With rVV10, we obtain for GeBiTe3 (R-3) a density ρ of 6.346 g/cc, a mean nearest-neighbour (NN) spacing of 2.733 angstrom, a unit-cell parameter a of 7.521 angstrom, a c lattice constant of 21.30 angstrom and a mean distance d_avg of the 6 nearest atoms from the Bi site of 3.227 angstrom.
With PBEsol, we obtain for Li9NS3 (Pm-3m) an average volume per atom of 12.5 A^3/atom.
Calculations on CrFeV4 (P4/mmm, #123) (+1% isotropic strain within the (001) plane) with r2SCAN yield a unit-cell parameter a of 2.917 angstrom, a c lattice constant of 8.742 angstrom, a density ρ of 6.958 g/cc, a mean nearest-neighbour (NN) spacing of 2.503 angstrom, a shortest center-to-vertex distance in the Fe coordination polyhedron of 2.501 angstrom and a distance from Fe to its farthest first-shell neighbor of 2.501 angstrom.
Calculations on InLuSe2 (R3m, #160) (-1% isotropic strain within the (0001) plane) with PET-MAD-S 1.6 (machine-learned potential) yield an average volume per atom of 27.3 A^3/atom.
With SOGGA, we obtain for BrClO2Y2 (P4mm, #99) (same cell size and shape as La2O2ClBr) a theoretical minimum direct energy gap of 4.361 eV.
Calculations on fluorite-type nickel disilicide (+2.25% shear deformation between [110] and [001]) with mBEEF yield a density of electronic states g(E) within roughly 0.2 eV on either side of the Fermi level of 0.280 states/eV per atom, a Fermi velocity averaged over the Fermi surface of 6.592 10⁵ m/s, a strain energy per atom of 1.172 meV/atom and a shear stress of 1.351 GPa.
Calculations on trigonal Se (P3121) (+1% uniaxial strain along [0001]) with rVV10 yield a strain energy per atom of 0.489 meV/atom and an applied uniaxial stress (σ > 0 for tension) of 0.589 GPa.
With r2SCAN, we obtain for stannite-type copper cadmium tin sulphide (uniaxial strain ∥ [100]: +1.2%) (remark: without LO-TO splitting) a highest Γ-point phonon frequency of 345 cm-1.
Calculations on ordered InSe0.75S0.25 (R3m, #160) (+1% isotropic strain within the (0001) plane) with LDA yield a strain energy per atom of 1.431 meV/atom and a mean biaxial stress (tension positive) of 0.822 GPa.
Calculations on BeHgMgS3 (Imm2, #44) (-3% isotropic strain within the (001) plane) with PBEsol yield a frequency of the lowest Γ-point optical mode (negative values denote imaginary frequencies) of 29.52 cm-1.
With HSE06, we obtain for Ru2Si (I4/mmm) (on the lattice of Pt2Si) a frequency of the lowest Γ-point optical mode (negative values denote imaginary frequencies) of 113.6 cm-1.
With evGW0@r2SCAN, we obtain for KNb3O9Rb2 (P3m1, #156) a theoretical band gap of 4.25 eV.
With PET-OMat-S (machine-learned potential), we obtain for PbGe13 (I-4m2) an average volume per atom of 25.2 A^3/atom.
Calculations on CaSn5Te6 (C2/m) with PET-OMat-S (machine-learned potential) yield an average volume per atom of 33.1 A^3/atom.
Calculations on F2HfTe (R3m, #160) with PBEsol+D3(BJ)+SOC yield a frequency of the lowest Γ-point optical mode (negative values denote imaginary frequencies) of 129.7 cm-1.
Calculations on SnTaZr (P4/nmm, #129) with PBEsol yield a Drude ħω_p (rms average over x, y and z) of 3.862 eV, a bare in-plane plasma frequency ω_p,ab of 4.369 eV, a c-axis unscreened plasma energy of 2.564 eV, a ρ × λ (directional average) of 17.41 10⁻¹⁶ Ω m², an ab-plane ρ × λ of 14.60 10⁻¹⁶ Ω m² and a product of resistivity and electron mean free path along the c direction of 28.30 10⁻¹⁶ Ω m².
Calculations on Pd5Mg (Cmmm) with PET-OMat-S (machine-learned potential) (remark: without LO-TO splitting) yield a highest Γ-point phonon frequency of 252 cm-1.
Calculations on P3SSc4 (Pm-3m, #221) with PBEsol yield a polycrystalline longitudinal sound velocity of 7.556 km s⁻¹, an isotropic aggregate V_S of 4.492 km s⁻¹ and a Debye temperature from elastic constants of 567.4 K.
With r2SCAN+rVV10, we obtain for ordered As2Se0.5S0.5 (P-1, #2) (remark: without LO-TO splitting) a highest Γ-point phonon frequency of 377 cm-1.
Calculations on BaBr5SbSr3 (Imm2, #44) with PET-OMat-S+D3(BJ) (machine-learned potential) yield a Debye temperature from elastic constants of 173.1 K.
Calculations on BaCdGa3 (I-4m2, #119) with PET-MAD-S 1.6 (machine-learned potential) yield a frequency of the lowest Γ-point optical mode (negative values denote imaginary frequencies) of 56.58 cm-1.
With r2SCAN+D3(BJ)-ATM, we obtain for yttrium orthoniobate (C2/m, #12) (remark: doubtful: it includes the strain energy of another functional's geometry) a formation energy per atom of -3.36 eV/atom.
With PBEsol, we obtain for Pt2RhZn4 (I4/mmm, #139) a frequency of the lowest Γ-point optical mode (negative values denote imaginary frequencies) of 29.65 cm-1, a ρ_ph(300 K) in the ab plane of 13.11 μΩ·cm, an e-ph resistivity at room temperature (I ∥ c) of 4.880 μΩ·cm, a λ of 0.247 and an electron mean free path (EMFP) at room temperature of 17.05 nm.
With PBEsol, we obtain for Cl3IRbSTa (P1, #1) a mean nearest-neighbour distance of I of 2.752 angstrom.
Calculations on GaPSr (P4/nmm, #129) with PBEsol yield a formation energy per atom of -0.68 eV/atom.
Calculations on CaYAsS (R3m) with PET-OMAD-S (machine-learned potential) yield an average volume per atom of 23.3 A^3/atom.
With vdW-DF-C09, we obtain for As3In4N (Cm, #8) an average volume per atom of 25.1 A^3/atom.
Calculations on Fe3Zn (Cmmm, #65) with TM (remark: doubtful) yield a density of electronic states g(E) within roughly 0.4 eV on either side of the Fermi level of 0.780 states/eV per atom, a spin polarization near the Fermi level of 2.57 % and a largest on-site spin moment of 1.981 μB.
Calculations on Mg2Ni (C2/m, #12) with HSE06 yield an average volume per atom of 16.6 A^3/atom. When Mg2Ni (P6222) is measured, the volume is 17.25 Å³/atom (diffraction).
With OFR2, we obtain for NbPt6Ti (P4/mmm, #123) a formation energy per atom of -0.72 eV/atom.
Calculations on Ca2Rh3Sb (R-3m, #166) with HSE06 (remark: without LO-TO splitting) yield a highest Γ-point phonon frequency of 270 cm-1.
With PBEsol, we obtain for NaO4RbSe (I-4, #82) a c11 of 37.25 GPa, a c12 of 19.47 GPa, a c13 of 18.90 GPa, a c33 of 23.85 GPa and a c44 of -1.26 GPa.